When RhZn2 (No. 139) (temperature: 300) is calculated with self-consistent phonons (a learned potential corrected by PBEsol, on DFT's structure as the potential relaxed it when warm), the static frequency of the softest superlattice mode at 300 K from SCPH using an interatomic potential corrected to PBEsol is 16 cm-1, the static-limit frequency of the softest cell-doubling zone-boundary mode at 300 K from SCPH with a PBEsol-corrected interatomic potential is 49 cm-1, the static frequency of the lowest zone-center optical phonon at 300 K (SCPH, PBEsol-corrected potential) is 178 cm-1, the σ^A (300 K, SCPH, PBEsol-corrected MLIP) is 0.24, the atomic volume at 300 K from SCPH with a PBEsol-corrected machine-learning potential is 13.46 Å³/atom and the F_vib(300 K) from SCPH with a PBEsol-corrected MLIP is -26.7 meV atom⁻¹.
As measured, Na3As (P63/mmc) has a volume of 25.17 Å³/atom (diffraction). We ran self-consistent phonons (a learned potential corrected by PBEsol, on DFT's structure as the potential relaxed it when warm) on Na3As (trisodium arsenide) (No. 225) (temperature: 300) and found that its static frequency of the softest superlattice mode at 300 K from SCPH using an interatomic potential corrected to PBEsol is 25 cm-1, its static-limit frequency of the softest cell-doubling zone-boundary mode at 300 K from SCPH with a PBEsol-corrected interatomic potential is 25 cm-1, its static frequency of the lowest zone-center optical phonon at 300 K (SCPH, PBEsol-corrected potential) is 92 cm-1, its static-limit frequency of the lowest optical phonon at Γ, if it is IR-active, at 300 K from SCPH with a PBEsol-corrected interatomic potential is 92 cm-1, its lattice anharmonicity σ from SCPH at 300 K, structure optimised using a machine-learned force field with a PBEsol correction is 0.37 and its atomic volume at 300 K from SCPH with a PBEsol-corrected machine-learning potential is 23.14 Å³/atom.
We ran self-consistent phonons (a learned potential corrected by PBEsol, on DFT's structure as the potential relaxed it when warm) on ScPt2In (No. 225) (temperature: 300) and found that its static frequency of the softest superlattice mode at 300 K from SCPH using an interatomic potential corrected to PBEsol is -16 cm-1, its static-limit frequency of the softest cell-doubling zone-boundary mode at 300 K from SCPH with a PBEsol-corrected interatomic potential is 39 cm-1, its static frequency of the lowest zone-center optical phonon at 300 K (SCPH, PBEsol-corrected potential) is 76 cm-1, its σ^A (300 K, SCPH, PBEsol-corrected MLIP) is 0.41, its atomic volume at 300 K from SCPH with a PBEsol-corrected machine-learning potential is 17.40 Å³/atom and its onset temperature of dynamic stability by SCPH using a PBEsol-corrected machine-learning potential is 850 K.
We ran self-consistent phonons (a learned potential corrected by PBEsol, on DFT's structure as the potential relaxed it when warm) on Ta6NbAl (I212121) (temperature: 300) and found that its static frequency of the softest superlattice mode at 300 K from SCPH using an interatomic potential corrected to PBEsol is 32 cm-1, its static-limit frequency of the softest cell-doubling zone-boundary mode at 300 K from SCPH with a PBEsol-corrected interatomic potential is 56 cm-1, its static frequency of the lowest zone-center optical phonon at 300 K (SCPH, PBEsol-corrected potential) is 84 cm-1, its σ^A (300 K, SCPH, PBEsol-corrected MLIP) is 0.13, its atomic volume at 300 K from SCPH with a PBEsol-corrected machine-learning potential is 17.59 Å³/atom and its F_vib(300 K) from SCPH with a PBEsol-corrected MLIP is -30.6 meV atom⁻¹.
When RbCaI3 (No. 167) (temperature: 300) is calculated with self-consistent phonons (a learned potential corrected by PBEsol, on DFT's structure as the potential relaxed it when warm), the static frequency of the softest superlattice mode at 300 K from SCPH using an interatomic potential corrected to PBEsol is -4 cm-1, the static-limit frequency of the softest cell-doubling zone-boundary mode at 300 K from SCPH with a PBEsol-corrected interatomic potential is 4 cm-1, the static frequency of the lowest zone-center optical phonon at 300 K (SCPH, PBEsol-corrected potential) is -4 cm-1, the lattice anharmonicity σ from SCPH at 300 K, structure optimised using a machine-learned force field with a PBEsol correction is 0.44, the atomic volume at 300 K from SCPH with a PBEsol-corrected machine-learning potential is 44.22 Å³/atom and the F_vib(300 K) from SCPH with a PBEsol-corrected MLIP is -102.4 meV atom⁻¹.
We ran self-consistent phonons (a learned potential corrected by PBEsol, on DFT's structure as the potential relaxed it when warm) on Tl2IBr (P63/mmc) (temperature: 300) and found that its static frequency of the softest superlattice mode at 300 K from SCPH using an interatomic potential corrected to PBEsol is 11 cm-1, its static-limit frequency of the softest cell-doubling zone-boundary mode at 300 K from SCPH with a PBEsol-corrected interatomic potential is 12 cm-1, its static frequency of the lowest zone-center optical phonon at 300 K (SCPH, PBEsol-corrected potential) is 22 cm-1, its lattice anharmonicity σ from SCPH at 300 K, structure optimised using a machine-learned force field with a PBEsol correction is 0.48, its atomic volume at 300 K from SCPH with a PBEsol-corrected machine-learning potential is 39.08 Å³/atom and its F_vib(300 K) from SCPH with a PBEsol-corrected MLIP is -117.3 meV atom⁻¹.
When HgNiF6 (No. 148) (temperature: 300) is calculated with self-consistent phonons (a learned potential corrected by PBEsol, on DFT's structure as the potential relaxed it when warm), the static frequency of the softest superlattice mode at 300 K from SCPH using an interatomic potential corrected to PBEsol is 24 cm-1, the static-limit frequency of the softest cell-doubling zone-boundary mode at 300 K from SCPH with a PBEsol-corrected interatomic potential is 35 cm-1, the static frequency of the lowest zone-center optical phonon at 300 K (SCPH, PBEsol-corrected potential) is 98 cm-1, the lattice anharmonicity σ from SCPH at 300 K, structure optimised using a machine-learned force field with a PBEsol correction is 0.28, the atomic volume at 300 K from SCPH with a PBEsol-corrected machine-learning potential is 13.11 Å³/atom and the F_vib(300 K) from SCPH with a PBEsol-corrected MLIP is 10.9 meV atom⁻¹.
We ran self-consistent phonons (a learned potential corrected by PBEsol, on DFT's structure as the potential relaxed it when warm) on Ba2NCl (No. 166) (temperature: 300) and found that its static frequency of the softest superlattice mode at 300 K from SCPH using an interatomic potential corrected to PBEsol is 27 cm-1, its static-limit frequency of the softest cell-doubling zone-boundary mode at 300 K from SCPH with a PBEsol-corrected interatomic potential is 27 cm-1, its static frequency of the lowest zone-center optical phonon at 300 K (SCPH, PBEsol-corrected potential) is 60 cm-1, its lattice anharmonicity σ from SCPH at 300 K, structure optimised using a machine-learned force field with a PBEsol correction is 0.40, its atomic volume at 300 K from SCPH with a PBEsol-corrected machine-learning potential is 27.14 Å³/atom and its F_vib(300 K) from SCPH with a PBEsol-corrected MLIP is -44.1 meV atom⁻¹.